{"compound": "ZrNb2N3", "space_group": "P-62m", "method": "DFT (PBE)", "density of states within about 0.4 eV of the Fermi energy [states/eV per atom]": 0.341}
{"compound": "ilmenite-type MnNiO3", "space_group": "R-3", "system": "biaxially strained by -1.6% in the (11-20) plane", "lab value": "unstrained MnNiO3 (R-3): ordered moment 2.2 μB (for Mn, neutron diffraction)", "method": "DFT (PBEsol)", "maximum site-projected spin moment [Bohr magnetons]": 2.415, "strain energy E_s [meV/atom]": 5.841, "mean in-plane normal stress in the tension-positive convention [GPa]": -6.254}
{"compound": "V6O7F5", "space_group": "Amm2", "system": "Amm2-ordered, unlike-pair fraction 43%", "method": "PET-OMat-S (machine-learned potential)", "energy difference ΔE with respect to the Amm2 arrangement having 62% dissimilar-atom pairs [meV/atom]": -18.33}
{"compound": "Hf2Pd", "space_group": "I4/mmm", "lab value": "volume 19.48 Å³/atom (diffraction)", "method": "r2SCAN+rVV10", "volume per atom [Å3/atom]": 19}
{"compound": "ordered Hf0.5Zr0.5Se2", "space_group": "P-4m2", "method": "GW (G0W0@LDA)", "computed minimum vertical band gap [eV]": 0.587}
{"compound": "SnGeSb4Te8", "space_group": "R-3m", "system": "uniaxial [11-20] strain of +1.6%", "method": "rVV10", "c-axis lattice parameter [Å]": 82.86, "ρ_calc [g/cm3]": 6.016, "average nearest-neighbor distance ⟨d_NN⟩ [Å]": 3.086, "shortest Te–neighbor distance in the first coordination shell [Å]": 3.051, "longest Te bond length in the first coordination shell [Å]": 3.260}
{"compound": "Ga3AlP4", "space_group": "Amm2", "system": "at 3 GPa", "method": "DFT (PBEsol)", "remark": "doubtful", "electron band mass [m_e]": 0.41}
{"compound": "FeMnNi2", "space_group": "P3m1", "system": "on the lattice of FePtNi2", "method": "PW91", "density of states within about 0.2 eV of the Fermi energy [states/eV per atom]": 0.899, "Fermi velocity averaged over the Fermi surface [10⁵ m/s]": 2.793, "spin polarization ratio near the Fermi energy [%]": -43.38, "maximum site-projected spin moment [Bohr magnetons]": 3.254}
{"compound": "LiTaO3", "space_group": "Cmcm", "lab value": "LiTaO3 (R3c): volume 10.56 Å³/atom (diffraction)", "method": "SevenNet-0 (machine-learned potential)", "volume per atom [Å3/atom]": 15}
{"compound": "ordered Zr0.5Hf0.5Cu", "space_group": "Pmma", "system": "at 16 GPa", "method": "DFT (PBE)", "volume per atom [Å3/atom]": 16}
{"compound": "LaYAlGaO6", "space_group": "R3", "method": "DFT (PBE)", "lowest q = 0 optical phonon frequency ν_opt (minus sign if imaginary) [cm^-1]": 103.8}
{"compound": "WMoO6", "space_group": "Cmm2", "system": "+3% uniaxial strain along [001], other dimensions held", "method": "HSE06@PBE", "computed minimum vertical band gap [eV]": 2.626}